Simulation summary

Task: estimate the OFR2 result for hexagonal Mn3Ge [P63/mmc] (-2.25% uniaxial strain along [0001]).
Answer: magnetic moment 2.35 μB per atom
Experimentally, unstrained Mn3Ge (D0_22, I4/mmm) has a saturation moment per atom of 0.23 μB (298 K, composition Mn3.4Ge).

Q: What does DFT-LDA give for FeB-type hafnium monosilicide?
A: The density of electronic states g(E) within roughly 0.2 eV on either side of the Fermi level is 0.231 states/eV per atom.

Q: What does r²SCAN give for HfCu [Pmma]?
A: The ΔHf is -0.08 eV atom⁻¹.

Task: estimate the HSE result for ZrPdNiAl [F-43m].
Answer: cell volume per atom 15.4 Å3/atom

Q: What does HSE06+D3(BJ) give for BiSb₃S₄TeSe [Cm, No. 8]?
A: The theoretical bandgap energy is 0.75 eV.

Q: What does HSE06+D3(BJ) give for 1T-vanadium ditelluride [P3̄m1, No. 164] (-4.5% equibiaxial strain in (0001)) (remark: without LO-TO splitting)?
A: The top zone-centre optical mode is 278 cm^-1.

Q: What does r²SCAN give for Cu2ZnGeTe4 [I-42m]?
A: The frequency of the lowest Γ-point optical mode (negative values denote imaginary frequencies) is 55.31 cm^-1, the direction-averaged lattice contribution to the thermal conductivity at 300 K is 10.19 W/(m K), the κL perpendicular to c at 300 K is 10.71 W/(m K), the lattice thermal conductivity parallel to c (300 K) is 9.132 W/(m K) and the directionally averaged lattice thermal conductivity at 300 K without isotope scattering is 10.46 W/(m K).
Experimentally, Cu2ZnGeTe4 (I-42m) has a thermal conductivity of 3.8 W/(m K) (295 K, less the electrons' part, room-temperature lattice conductivity).

Q: What does MACE-MPA-0 (machine-learned potential) give for HfCr₂SiC₄ [P3m1, No. 156]?
A: The bulk modulus is 162 GPa.